Calculated properties

Calculations on AgFeClBr3 (space group P1) with MACE-MPA-0 (machine-learned potential) yield a bulk modulus of 5 GPa.

With r2SCAN+D3(BJ), we obtain for NbW3S3Se5 (space group P3m1) an energy of formation of -0.81 eV per atom.

With DFT (PBEsol), we obtain for monoclinic Co2NiCu (space group P21/m, no. 11) (+3% uniaxial strain along [100]) a longest distance from Co to its first shell of neighbours of 2.564 Å and a mean transverse strain of -0.825 %.

With r2SCAN meta-GGA, we obtain for orthorhombic Ti2VSn (space group Cmcm, no. 63) (on the lattice of Ti2NbSn) a density of states within about 0.2 eV of the Fermi level of 1.013 states/eV per atom.

Calculations on ZnInPO (space group Pmc21) (-2.25% uniaxial strain along [100]) with CHGNet 0.3.0 (machine-learned potential) (remark: doubtful: it relaxed to a cell whose proportions differ from the given one's by over 8%) yield an energy relative to the unstrained cell of 1.070 meV/atom and a uniaxial stress, positive in tension of -0.798 GPa.

With HSE06+D3(BJ), we obtain for C10H6Cl2N2S2 (space group P-1) (at 2 GPa) a theoretical smallest direct gap of 3.123 eV and a hole mass (harmonic mean over directions) of 3.646 m_e.

With DFT-LDA, we obtain for trigonal Pb7Bi2 (space group P-31m, no. 162) a density of states within about 0.2 eV of the Fermi level of 0.604 states/eV per atom.

Calculations on orthorhombic Gd2B3C2 (space group Cmmm, no. 65) (+0.75% uniaxial strain along [001]) with r2SCAN-L yield a net moment of 2.03 μB per atom.

With DFT-LDA, we obtain for zinc-blende mercury telluride (-1% biaxial strain in the (110) plane) an energy relative to the unstrained cell of 1.508 meV/atom and a mean in-plane stress, positive in tension of -0.717 GPa.

With HSE06 hybrid DFT, we obtain for Mn2Co3NiAu2N (space group Fmm2) (-2.25% biaxial strain in the (001) plane) a theoretical band gap of 0.00 eV.

With HSE06 hybrid DFT, we obtain for BaSr3O8 (space group Fmmm) a lattice constant a of 8.541 Å, a lattice constant b of 8.976 Å, a lattice constant c of 10.00 Å, a density of 4.575 g/cm³, a mean distance to the nearest neighbour of 1.849 Å and a shortest distance from Sr to its first shell of neighbours of 2.510 Å.

Calculations on hexagonal NaZnP (space group P-6m2, no. 187) with DFT (PBEsol) yield a volume of 20.4 Å³ per atom.

With rev-vdW-DF2, we obtain for trigonal Ga6Al2Se5S3 (space group P3m1, no. 156) a hole mass (harmonic mean over directions) of 0.388 m_e.

Calculations on Na2InBO4 (space group I-4) with PBEsol+D3 yield a volume of 11.7 Å³ per atom.

With WC, we obtain for tetragonal Cs2MgSnSe4 (space group I-42m, no. 121) (on the lattice of Cs2MgSnTe4) a theoretical smallest direct gap of 1.562 eV.

With DFT (PBEsol), we obtain for trigonal InAlSb2 (space group P3m1, no. 156) a mean electron mass of 0.04 electron masses.

With rigid-ion Morse (force field), we obtain for tetragonal SrAl2SnO6 (space group P4/mmm, no. 123) (remark: without LO-TO splitting) a top optical phonon of 849 cm⁻¹.

Calculations on rhombohedral PbCd4Te5 (space group R3m, no. 160) with TASK (remark: doubtful) yield a hole mass (harmonic mean over directions) of 0.432 m_e.

Calculations on trigonal AuNiPd2 (space group P3m1, no. 156) with DFT-LDA (remark: doubtful: it includes the strain energy of another functional's geometry) yield an energy of formation of 0.10 eV per atom.

With HSE06 hybrid DFT, we obtain for W3Pt (space group Pm-3n) a density of states within about 0.2 eV of the Fermi level of 0.667 states/eV per atom.

With HSE06 hybrid DFT, we obtain for monoclinic Sr4ZnCdO6 (space group C2/m, no. 12) (at 4 GPa) a longest distance from Zn to its first shell of neighbours of 2.119 Å and a change in volume of -4.038 %.

With PET-OMat-S (machine-learned potential), we obtain for hexagonal Fe6ZnSi (space group P-6m2, no. 187) a bulk modulus of 147 GPa.

With r2SCAN+rVV10, we obtain for monoclinic Ni7PdAl4 (space group Pm, no. 6) a density of states within about 0.4 eV of the Fermi level of 0.571 states/eV per atom.

With r2SCAN+rVV10, we obtain for monoclinic Pt3PdGe4 (space group Pm, no. 6) a density of states within about 0.2 eV of the Fermi level of 0.241 states/eV per atom.

With DFT (PBEsol), we obtain for BaMg2Au3 (space group P4/mmm) (remark: doubtful) a density of states within about 0.2 eV of the Fermi level of 0.415 states/eV per atom.

With DFT (PBEsol), we obtain for InLuGe2O7 (space group C2/m) a hole mass (harmonic mean over directions) of 2.656 m_e and a median energy of the optical transitions of 9.197 eV.

In experiments on MoSe2 (R3m), the optical gap is 1.54 eV (nanostructure, 1 layer, photoluminescence). Calculations on 3R-molybdenum diselenide (space group R3m, no. 160) (+2% uniaxial strain along [0001]) with HLE17 yield a theoretical band gap of 1.25 eV.

Calculations on tetragonal K2CaBr4 (space group I4/mmm, no. 139) with DFT (PBEsol) yield a lowest optical phonon at the zone centre (negative if imaginary) of -35.67 cm⁻¹, a mean electronic relative permittivity of 2.769, a long-wavelength refractive index (mean over directions) of 1.664 and a birefringence (extraordinary less ordinary index) of -0.005.

Calculations on MgPb3TeS2Se (space group P1) with HSE06 hybrid DFT yield a mean electron mass of 0.30 electron masses.

With r2SCAN meta-GGA, we obtain for orthorhombic PbMgF4 (space group Cmcm, no. 63) an energy of formation of -3.21 eV per atom.

Calculations on triclinic Al4NP2Sb (space group P1, no. 1) with HSE06 hybrid DFT (remark: doubtful: it includes the strain energy of another functional's geometry) yield an energy relative to the Pm order with 46% unlike pairs of -19.89 meV/atom.

With PBEsol+D3(BJ), we obtain for tetragonal Rb2SrF2I2 (space group I4/mmm, no. 139) a mean electron mass of 0.34 electron masses.